Calculated properties

formula	symmetry	case	observed	functional	volume [Å³/atom]
trigonal ordered Mg0.5Zn0.5O	P3m1	-	-	DFT (PBEsol)	12
orthorhombic Ta-W-Mo compound TaWMo2	Cmm2	-	-	DFT (PBEsol)	16
graphite (carbon)	P6_3/mmc	+1.2% equibiaxial strain in (0001)	unstrained C (P63/mmc): volume 8.82 Å³/atom (diffraction)	DFT (LDA)	9
WMoSi	R3m	-	-	PW91	15